Experimentally, ZnS (P63mc) has a volume of 19.81 Å³/atom (diffraction). According to CHGNet 0.3.0 (machine-learned potential), 9R-zinc sulfide (R3m, No. 160) has a mean atomic volume of 20.3 Å³/atom. At the DFT (PBEsol) level, Y3AuIn5 (P-62m) shows a mean atomic volume of 23.8 Å³/atom.